Calculated properties

1. orthorhombic HgSO₄ in Pmn2₁, #31: DFT (r2SCAN) ρ_calc 6.39 g/cm3, energy above the convex hull of competing phases -65 meV/atom, E_coh 3.60 eV per atom [expt.: density 6.5 g/cm³ (orthorhombic, calculated from X-ray cell)]
2. monoclinic Bi₂NiMnO₆ in P2₁/c, #14: r2SCAN+U fit to orders magnon bandwidth from energy mapping 99 meV, Curie–Weiss temperature Θ_CW from exchange parameters fitted to magnetic orderings 200 K, spin-wave stiffness D from energy mapping 89 meV Å² [expt.: Bi2NiMnO6 (C2): Curie-Weiss temperature 140 K (roughly, from the magnetic susceptibility, on a polycrystal)]
3. Th3Co3Sb4 in I-43d: DFT (r2SCAN) highest magnetic moment on any atom 1.08 Bohr magnetons, magnetisation μ_0M 0.16 T, absolute spin polarisation at the Fermi level 100 %, E(lowest non-FM order) − E(FM) 22 meV per magnetic atom
4. orthorhombic MnFeCrS₄ in Imma, #74: DFT (r2SCAN) enthalpy of formation -0.92 eV per atom
5. orthorhombic NbOF₃ in Imm2, #44: r2SCAN+rVV10 ρ_calc 4.30 g/cm3, E_coh 5.67 eV per atom
6. rhombohedral Pb₂HgWO₆ in R3, #146: DFT (r2SCAN) net magnetic moment μ 0.00 μB/atom
7. vacancy-ordered double perovskite Cs₂PdBr₆: an optimally tuned hybrid (PBE-based) short-range HFX fraction α_SR (tuned) 35.9 %, WF spread Ω for the orbital used to tune the hybrid 3.38 Å²
8. trigonal Ir₂CuBe₃ in P3̄m1, #164: DFT (r2SCAN) ρ_calc 12.69 g/cm3, E_coh 5.43 eV per atom, DOS at E_F 0.18 per eV per atom
9. hexagonal CaBeGe in P6̄m2, #187: DFT (r2SCAN) net magnetic moment μ 0.00 μB/atom
10. tetragonal Li₂ZnO₂ in P4̄2m, #111: r2SCANh enthalpy of formation -1.69 eV per atom
11. trigonal KFe₃CrO₇ in P3, #143: DFT (r2SCAN) net magnetic moment μ 0.00 μB/atom
12. monoclinic FeS₂O₇ in C2, #5: PBEsol+U+V (U and V by linear response) highest PBEsol+U+V on-site magnetic moment 3.49 Bohr magnetons
13. 3R-TaSe₂: optB86b-vdW atomic volume 22.0 Å^3/atom [expt.: TaSe2 (P63/mmc): volume 21.67 Å³/atom (diffraction)]
14. tetragonal Li₃AsO₄ in I4̄2m, #121: DFT-PBE ρ_calc 3.07 g/cm3, E_coh 4.45 eV per atom [expt.: Li3AsO4 (orthorhombic, Pnma): density 3.07 g/cm³]
15. cubic perovskite CsCdF₃ in Pm3̄m, #221: DFT (r2SCAN) ρ_calc 5.60 g/cm3, energy above the convex hull of competing phases -16 meV/atom, E_coh 3.61 eV per atom [expt.: density 5.639 g/cm³ (perovskite (cubic), 298 K, X-ray)]
16. cubic HfCo₄Sn in F4̄3m, #216: DFT (r2SCAN) ρ_calc 10.74 g/cm3, energy above the convex hull of competing phases 105 meV/atom, E_coh 4.91 eV per atom, DOS at E_F 1.05 per eV per atom
17. trigonal CdZn₂MnS₄ in P3m1, #156: DFT (r2SCAN) net magnetic moment μ 0.00 μB/atom
18. La5Cr3Tc3O18 in Cm, double counting: following, kelvin: 600: PBEsol+DMFT at 600 K, paramagnetic calculated paramagnetic-phase band gap from dynamical mean-field theory 1.7 eV, largest long-lived local moment of the paramagnet along a single axis from dynamical mean-field theory 2.9 Bohr magnetons, largest equal-time local moment ⟨m_z²⟩^(1/2) from dynamical mean-field theory (DMFT) 3.03 Bohr magnetons
19. quadruple perovskite YCu₃Cr₄O₁₂: r2SCAN+U atomic volume 9.6 Å^3/atom
20. rhombohedral BiFeO3 in R3c: r2SCAN+U atomic volume 12.5 Å^3/atom [expt.: volume 12.36 Å³/atom (296 K, diffraction)]
21. CsMn4AsSe3 in Amm2: hybrid DFT (HSE06) calculated minimum direct band gap 2.52 eV, ρ_calc 3.83 g/cm3
22. trigonal MnTiBr₄ in P3̄m1, #164: r2SCAN+U+rVV10 enthalpy of formation -1.36 eV per atom
23. tetragonal NaLiAl₂Te₄ in I4̄2m, #121: HSEsol net magnetic moment μ 0.00 μB/atom
24. rhombohedral Sc(HF₂)F₂ in R3, #146: DFT (r2SCAN) atomic volume 17.8 Å^3/atom